{"formula": "tetragonal Al₂YLaO₆", "sg": "#121", "case": "under 1.5 GPa pressure", "xc": "PBE+U", "volume [Å³ per atom]": 11}
{"formula": "orthorhombic B₅N₂As₃", "sg": "#44", "case": "under 12 GPa pressure", "xc": "PBE", "volume [Å³ per atom]": 10}
{"formula": "hexagonal NiNd₂Si₃", "sg": "#187", "xc": "r2SCAN", "DOS within ~0.2 eV of EF [states/eV per atom]": 0.735, "spin polarisation near the Fermi level [%]": 1.62, "highest spin moment of any atom [μB]": 2.790}
{"formula": "hexagonal MnRe₂Ba₃O₉", "sg": "#194", "xc": "PBE+U", "volume [Å³ per atom]": 14}
{"formula": "YGa3", "sg": "Pm-3m", "xc": "optB88-vdW", "ΔHf [eV atom⁻¹]": -0.5}
{"formula": "Sm6Hf3W4Ni", "sg": "P63/mmc", "xc": "PBE", "ΔHf [eV atom⁻¹]": 0.2}
{"formula": "ZrMoCSi", "sg": "R3m", "xc": "r2SCAN", "volume [Å³ per atom]": 15}
{"formula": "monoclinic SnSi₂", "sg": "#8", "xc": "PBE", "lattice constant a [angstrom]": 13.77, "b-axis lattice constant [angstrom]": 4.105, "lattice parameter c [angstrom]": 11.75, "D_calc [g/cc]": 3.877, "average nearest-neighbor distance [angstrom]": 2.449, "angle β between the conventional lattice vectors a and c [degrees]": 115.6}
{"formula": "trigonal ZnSiP₂", "sg": "#156", "experimental value": "ZnSiP2 (I-42d): formation enthalpy -123.9 kJ/mol", "xc": "PBE", "ΔHf [eV atom⁻¹]": -0.2}
{"formula": "In2GaAlN4", "sg": "P3m1", "case": "P3m1 order with 20% unlike pairs", "xc": "GFN1-xTB (tight binding)", "volume [Å³ per atom]": 15}
{"formula": "cinnabar-phase CdTe", "case": "biaxially strained by -1.5% in the (101̄0) plane", "experimental value": "unstrained CdTe (F-43m): volume 34.01 Å³/atom (diffraction)", "xc": "CHGNet 0.3.0 (machine-learned potential)", "volume [Å³ per atom]": 32}
{"formula": "trigonal Pd₃Co₁₁", "sg": "#156", "case": "biaxially strained by +2.4% in the (0001) plane", "xc": "MACE-MPA-0 (machine-learned potential)", "strain energy [meV per atom]": 15.99, "average of the two in-plane principal stresses (tension taken as positive) [GPa]": 8.296}
{"formula": "rhombohedral ZrHf₂N₂", "sg": "#166", "case": "biaxially strained by -2.4% in the (101̄0) plane", "xc": "PBEsol", "DOS within ~0.2 eV of EF [states/eV per atom]": 0.383}
{"formula": "tetragonal VLiO₂", "sg": "#123", "experimental value": "VLiO2 (R-3m): density 4.4 g/cm³", "xc": "PBEsol", "remark": "not the ground state", "D_calc [g/cc]": 4.626, "average nearest-neighbor distance [angstrom]": 1.928, "lattice constant a [angstrom]": 2.893, "lattice parameter c [angstrom]": 3.856, "average nearest-neighbor distance at the 6-coordinate V site [angstrom]": 2.006}
{"formula": "MgGdFe4", "sg": "F-43m", "xc": "WC", "remark": "not the ground state", "DOS within ~0.2 eV of EF [states/eV per atom]": 1.165, "spin polarisation near the Fermi level [%]": -24.08, "highest spin moment of any atom [μB]": 6.831}
{"formula": "rhombohedral AlGaO₃", "sg": "#155", "case": "under 5 GPa pressure", "xc": "PET-OMAD-S (machine-learned potential)", "lowest Γ-point phonon frequency excluding acoustic modes (imaginary reported as negative) [1/cm]": 196.9}